Simulation summary

r2SCAN gives FeZrF6 (space group P4/mmm) (P4/mmm order with 33% unlike pairs) a calculated band gap of 0.00 eV.

PBEsol gives rhombohedral Y3VO6 (space group R3, no. 146) a calculated band gap of 0.00 eV.

PBEsol predicts that trigonal CsKGe2As2 (space group P3m1, no. 156) has a calculated band gap of 0.26 eV.

TPSS predicts that elpasolite Cs2KGaF6 has a calculated band gap of 6.81 eV.

PBE0 gives rhombohedral Al4As3Sb (space group R3m, no. 160) a calculated band gap of 1.94 eV.

PBEsol predicts that tetragonal In2Ga2NSb3 (space group P4mm, no. 99) has a calculated band gap of 0.00 eV.

Experimentally, La2MoO6 (I-42m) at ambient pressure has a band gap of 3.65 eV (powder, absorption edge from reflection spectrum). r2SCANh predicts that tetragonal La2MoO6 (space group I-42m, no. 121) (external pressure of 6 GPa) has a calculated band gap of 4.65 eV.

Experimentally, SnS (Pnma) has a band gap of 1.08 eV (300 K, optical absorption). HSE06 gives cubic SnS (space group Pm-3m, no. 221) a calculated band gap of 0.00 eV.

LDA gives trigonal Co2Ga2Se5 (space group P-3m1, no. 164) (cell parameters taken from Mn2Ga2Se5) a calculated band gap of 0.00 eV.

HSE06 predicts that monoclinic ScIn4 (space group P21/m, no. 11) has a calculated band gap of 0.00 eV.

WC predicts that hexagonal Pt2In (space group P63/mmc, no. 194) ((0001) plane strained biaxially by -2%) has a calculated band gap of 0.00 eV.

MS-B86bl gives triclinic C8H9NSe (space group P-1, no. 2) ((001) plane strained biaxially by +1.5%) a calculated band gap of 2.31 eV.

DSH gives tetragonal ZrGeO4 (space group P4/nbm, no. 125) ((001) plane strained biaxially by +1%) a calculated band gap of 6.46 eV.

PBEsol gives orthorhombic BaScCuSe3 (space group Cmcm, no. 63) (uniaxial [100] strain of -1.5%) a calculated band gap of 0.43 eV.

PBEsol gives Ag6SeO6 (space group R-3) (+2% biaxial strain in the (11-20) plane, other dimensions held) a calculated band gap of 0.00 eV.

PBEsol gives tetragonal Mn4Fe2PtNi3 (space group P4mm, no. 99) a calculated band gap of 0.00 eV.

rVV10 predicts that C6H16Al2Cl4N2 (space group P-1) has a calculated band gap of 5.22 eV.

HSE06@PBE predicts that tetragonal Li2CN2 (space group I4/mmm, no. 139) ((001) plane strained biaxially by +1%) has a calculated band gap of 4.80 eV.

OFR2 gives ZnSnAsP (space group I212121) (+1.2% uniaxial strain along [100]) a calculated band gap of 0.44 eV.

TASK predicts that trigonal B6P2AsSb3 (space group P3m1, no. 156) has a calculated band gap of 0.27 eV.

MS-PBEl predicts that trigonal RhAl5 (space group P-3m1, no. 164) has a calculated band gap of 0.00 eV.

HSE06 gives orthorhombic LaInHgS3 (space group Cmcm, no. 63) (uniaxial [100] strain of +1%) a calculated band gap of 1.30 eV.

PBEsol gives In2Ga2Al3Sb7 (space group R3m) a calculated band gap of 0.00 eV.

r2SCAN gives Ru6PtPd (space group Fm-3m) a calculated band gap of 0.00 eV.

HISS gives WPd4 (space group I4/m) a calculated band gap of 0.00 eV.

TASK gives hexagonal Sc3FeGa3Ge2 (space group P-62m, no. 189) a calculated band gap of 0.00 eV.

HSE06 gives tetragonal TiGeO4 (space group I-4m2, no. 119) a calculated band gap of 4.02 eV.

MS2 predicts that NbC2 (space group P6/mmm) has a calculated band gap of 0.00 eV.

r2SCAN gives monoclinic Mg4Hg2SeTe5 (space group Cm, no. 8) a calculated band gap of 1.14 eV.

rev-vdW-DF2 gives monoclinic Pd2Cu2Sn (space group C2/m, no. 12) ((001) plane strained biaxially by +3%) a calculated band gap of 0.00 eV.

HSE06 predicts that rhombohedral ScGaB2O6 (space group R-3, no. 148) (cell parameters taken from LuScB2O6) has a calculated band gap of 5.58 eV.

HSE06 predicts that hexagonal W4Ni3 (space group P6/mmm, no. 191) has a calculated band gap of 0.00 eV.